Calculated properties

B3N2P [Imm2]
functional: GGA-PBE
computed min. direct gap: 0.727 eV

Sn4S2SeTe, two-dimensional crystal, on the lattice of Ge4S2SeTe
functional: SCAN
remark: doubtful: it relaxed to a cell whose proportions differ from the given one's by over 8%
computed min. direct gap: 0.830 eV

orthorhombic ZnMg3O4 [No. 47], +3.38% shear strain between [001] and [100]
functional: r2SCAN+rVV10
computed min. direct gap: 3.996 eV

orthorhombic Al2Ga4P5As [No. 25], -1.5% uniaxial strain along [010]
functional: PBE0@PBE
computed min. direct gap: 2.792 eV

CaGeF4 [P4/nmm]
functional: HSE06@PBE
computed min. direct gap: 5.322 eV

trigonal Mo2S2SeTe [No. 156]
functional: HSE06
computed min. direct gap: 1.668 eV

tetragonal ZnSe [No. 129]
functional: GW (G₀W₀@LDA)
computed min. direct gap: 2.358 eV
experimental value: ZnSe (F-43m): band gap = 2.67 eV (300 K, direct)

In2GaAlO6 [P-6m2], +2% biaxial strain in the (0001) plane, other dimensions held
functional: GGA-PBEsol
computed min. direct gap: 1.630 eV

spinel MgGa2O4 [Fd-3m]
functional: HSE06@PBE
computed min. direct gap: 5.004 eV

In4SSe2Te3, two-dimensional crystal
functional: HSE06@PBE
computed min. direct gap: 0.894 eV

orthorhombic Zn3CdMg2O6 [No. 47], -0.8% biaxial strain in the (001) plane
functional: PBE0@PBE
computed min. direct gap: 3.809 eV

rhombohedral MgLi2Si2O6 [No. 148], at 12 GPa
functional: HSE06@PBE
computed min. direct gap: 8.767 eV

tetragonal SnK2Cl6 [No. 128], +1.5% uniaxial strain along [001]
functional: PBE0@PBE
computed min. direct gap: 4.886 eV

MgCu2S2 [P-4m2], on the lattice of MgCu2Se2
functional: r²SCAN
computed min. direct gap: 0.330 eV

calcite-type GaBO3 [No. 167]
functional: HSE06@PBE
computed min. direct gap: 6.041 eV

MgCo2O4 [Fd-3m], started as Fd-3m
functional: r2SCAN0
computed min. direct gap: 5.578 eV

tetragonal WSe3 [No. 127], -0.75% biaxial strain in the (001) plane
functional: GFN1-xTB (tight binding)
remark: doubtful: it relaxed to a cell whose proportions differ from the given one's by over 8%
computed min. direct gap: 0.780 eV

cubic PbCs2GeBr6 [No. 225], on the lattice of Cs2PbGeCl6
functional: GGA-PBE
remark: doubtful: the gap is so narrow that the bands may be crossed or inverted
computed min. direct gap: 0.117 eV

GaAs, -1.5% biaxial strain in the (110) plane
functional: PBE0
computed min. direct gap: 1.573 eV
experimental value: unstrained GaAs (zincblende, F-43m): band gap = 1.4 eV

zinc-blende HgSe [F-43m]
functional: PBE0
computed min. direct gap: 0.680 eV
experimental value: band gap = 0.0 eV (zero-gap material)

monoclinic SnSi4Ge5 [No. 8]
functional: GGA-PBEsol
computed min. direct gap: 0.508 eV

trigonal ZnMgSeTe [No. 156]
functional: HSE06@PBE
computed min. direct gap: 2.537 eV

orthorhombic Ag2S [No. 63]
functional: GLLB-SC
computed min. direct gap: 2.116 eV
experimental value: Ag2S (P21/c): band gap = 1.0 eV (diffuse reflectance spectroscopy)

trigonal Zn2Hg2S3Se [No. 156]
functional: r²SCAN
computed min. direct gap: 0.257 eV